Calculated properties

We ran r2SCAN on the dilute N$_{\mathrm{S}}$ defect in copper germanium sulfide (Imm2) and found that its ΔH$_{soln}$ (at solute saturation) is 1.22 eV and its solute-induced volume change is -18.9 Å³ per solute atom. We ran r2SCAN+rVV10 on intermetallic LiSrBi(100) (Pnma) (outermost layer a half-occupied layer of Sr, subsurface Li, Bi, Bi, Li, 2 Sr and Li) and found that its out-of-plane displacement of outer strontium atoms (positive away from the slab centre) is -0.31 Å. When intermetallic SrCo$_2$Al$_9$(11$\bar{2}$0) (P6/mmm) (outermost layer 2 Al, subsurface 2 Al and SrCo$_2$Al$_3$) is calculated with r2SCAN, the work function is 4.29 eV. We ran r2SCAN on the (01$\bar{1}$5) face of Hf$_2$Ru$_3$Sb$_2$ (hafnium ruthenium antimonide) (R3m) (outermost layer Sb, subsurface Ru) and found that its work function is 4.23 eV. When MgGe$_2$O$_5$(110) (P$\bar{1}$) (outermost layer O, subsurface O, O and O) is calculated with r2SCAN, the surface energy per unit area is 0.96 J/m^2. When scheelite-type lithium scandium tetrafluoride(101) (outermost layer F, subsurface Li, from the bulk band edges) is calculated with HSE06, the CBM depth below vacuum is 1.96 eV. We ran HSE06 on a Dy1 P1 S4(213) slab (I4₁/acd) (top layer S (out of PS), then 2 S, S, 2 S, 2 Dy, P (out of PS) and P₃S₃, from the bulk band edges) (remark: 4f levels left out) and found that its CBM depth below vacuum is 3.94 eV. When a random alloy of Pb0.867Ge0.133Se (Fm-3m) is calculated with r2SCAN+rVV10, the ΔH$_f$ is -0.59 eV/atom. When NbSiAs(101) (P4/nmm) (outermost layer As, subsurface Si) is calculated with r2SCAN, the surface energy per unit area is 1.91 J/m^2. We ran r2SCAN with HSE06 band edges on the Gd$_{\mathrm{Cu}}$ defect in CuAu-ordered copper aluminum disulfide (in the growth that favours it most) (remark: further charges may be stable) and found that its energy of formation for net charge +1 with the electron chemical potential at the VBM is 2.43 eV, its energy of formation for net charge 0 with the electron chemical potential at the VBM is 3.88 eV, its energy of formation for net charge -1 with the electron chemical potential at the VBM is 6.51 eV, its energy of formation for net charge -2 with the electron chemical potential at the VBM is 9.14 eV and its energy of formation for net charge -3 with the electron chemical potential at the VBM is 12.60 eV. When PaTiCl$_6$ (protactinium titanium chloride) (C2/m) is calculated with r2SCAN+U+rVV10, the volume per atom is 27.0 Å³/atom. When the (110) surface of Ni2V2O7 (C2/m) (ending in O over O and Ni, from the bulk band edges) is calculated with HSE06, the IP is 8.29 eV. We ran r2SCAN with HSE06 band edges on La on Ca's site in Sr6CaHf(BO3)6 (R-3) (in the growth that favours it most) (remark: further charges may be stable) and found that its defect formation enthalpy with the Fermi energy at midgap is -0.27 eV. We ran r2SCAN with HSE06 band edges on the Si$_{\mathrm{Ga}}$ defect in Ga$_2$Na$_2$GeO$_6$ (C2/m) (in the growth that favours it most) (remark: further charges may be stable) and found that its defect formation enthalpy with the Fermi energy at midgap is 0.51 eV. We ran r2SCAN+rVV10 with HSE06 band edges on the Ba$_{\mathrm{Y}}$ defect in BaYCuSe$_3$ (barium yttrium copper selenide) (Cmcm) (in the growth that favours it most) and found that its energy of formation for net charge 0 with the electron chemical potential at the VBM is 1.85 eV and its energy of formation for net charge -1 with the electron chemical potential at the VBM is 1.89 eV. We ran HSE06 on the Bi$_{\mathrm{Ta}}$ defect in Aurivillius-phase calcium bismuth tantalate (Cmc2$_1$) and found that its transition level ε(0/2−) measured from the VBM is 2.18 eV and its transition level ε(0/2−) measured down from the CBM is 2.07 eV. In experiments on GeP (C2/m), the volume is 20.75 Å³/atom (90 K, diffraction). We ran r2SCAN+rVV10 on germanium phosphide (R$\bar{3}$m) and found that its volume per atom is 21.9 Å³/atom. We ran r2SCAN on L12 AlPt$_3$(100) (outermost layer 2 Pt, subsurface PtAl) and found that its work function is 5.28 eV. When the (001) surface of CaSn(AsO4)2 (C2/m) (ending in half a plane of Ca over O) is calculated with r2SCAN, the mean of the two principal surface stresses (tension positive) is -0.2 N/m. When a self-trapped hole in C$_2$H$_5$NaO$_6$P$_2$Zn (P2$_1$/c) is calculated with r2SCAN+rVV10, the E$_{trap}$ is 1.23 eV, the trap level above the valence band edge is 3.02 eV and the lattice distortion energy is 1.79 eV. When the F$_{\mathrm{O}}$ defect in orthorhombic indium vanadate (site 8f at 0 0.25 0.05) is calculated with r2SCAN with HSE06 band edges (remark: further charges may be stable), the unpaired electron count at charge +1 is 0.00 and the unpaired electron count at charge 0 is 1. When F on S's site in Tb3CuSnS7 (P63) (site 6c at 0.12 0.26 0.58, in the growth that favours it most) is calculated with r2SCAN with HSE06 band edges, the energy of formation for net charge +1 with the electron chemical potential at the VBM is 0.29 eV and the energy of formation for net charge -1 with the electron chemical potential at the VBM is 4.29 eV. We ran HSE06 on the (Sn$_{\mathrm{Zn}}$–Mg$_{\mathrm{Zn}}$) defect complex in wurtzite zinc oxide and found that its E$_b$ for Fermi energy at the valence band edge (energy released on pairing) is -0.01 eV, its E$_b$ for Fermi energy at mid-gap (energy released on pairing) is -0.01 eV, its E$_b$ for Fermi energy at the conduction band edge (energy released on pairing) is -0.02 eV and its E$_b$ for neutral pair from neutral constituents (energy released on pairing) is -0.02 eV. When C on P's site in Sr3AlP3 (Cmce) (site 8f at 0 0.21 0.4) is calculated with HSE06, the transition level ε(0/1−) measured from the VBM is 0.71 eV and the transition level ε(0/1−) measured down from the CBM is 1.09 eV. When the V$_{\mathrm{P}}$ defect in Cs$_2$RbInP$_2$ (cesium rubidium indium phosphide) (Ibam) is calculated with r2SCAN+rVV10 with HSE06 band edges, the transition level ε(2+/1+) measured from the VBM is 0.20 eV, the transition level ε(2+/1+) measured down from the CBM is 1.35 eV, the transition level ε(1+/0) measured from the VBM is 1.27 eV and the transition level ε(1+/0) measured down from the CBM is 0.28 eV. We ran r2SCAN with HSE06 band edges on the Se$_{\mathrm{Te}}$ defect in CoGeTe (Pbca) (in the growth that favours it most) and found that its energy of formation for net charge 0 with the electron chemical potential at the VBM is 0.24 eV. When Se vacancy in In2Se3 (Imm2) (site 2a at 0 0 0.28, in the growth that favours it most) is calculated with r2SCAN+rVV10 with HSE06 band edges, the energy of formation for net charge 0 with the electron chemical potential at the VBM is 0.73 eV, the energy of formation for net charge -1 with the electron chemical potential at the VBM is 2.06 eV and the energy of formation for net charge -2 with the electron chemical potential at the VBM is 3.40 eV. When a random alloy of YV0.75Al0.25O3 (Pnma) is calculated with r2SCAN+U, the mixing energy per atom (ΔE$_{mix}$) is 7.6 meV per atom, the regular-solution interaction parameter is 0.204 eV per shared site, the net spin magnetic moment per atom is 0.30 μB per atom, the ρ is 5.48 g/cm^3 and the deviation from Vegard's law, (V − V$_{Vegard}$)/V$_{Vegard}$ is 0.2 %. When the (14$\bar{5}$0) face of barium hexafluoroiridate(IV) (R$\bar{3}$) (outermost layer F (out of BaIrF$_2$), subsurface a half-occupied layer of F, a half-occupied layer of F, BaIrF (out of BaIrF$_2$) and 2 F, from the bulk band edges) is calculated with HSE06, the IP is 8.41 eV. When Se on S's site in InSbS (C2/m) (in the growth that favours it most) is calculated with r2SCAN+rVV10 with HSE06 band edges, the defect formation enthalpy with the Fermi energy at midgap is -0.08 eV. We ran r2SCAN with HSE06 band edges on the Mg$_{\mathrm{Al}}$ defect in CuPt-ordered Ga$_{0.5}$Al$_{0.5}$As (in the growth that favours it most) and found that its defect formation enthalpy with the Fermi energy at midgap is 0.41 eV. Experiment gives ZnS (phase not stated) an ionisation energy of 7.5 eV. When 6H-zinc sulfide(10$\bar{1}$0) (P6$_3$mc) (outermost layer ZnS, subsurface ZnS, from the bulk band edges) is calculated with HSE06, the IP is 7.07 eV.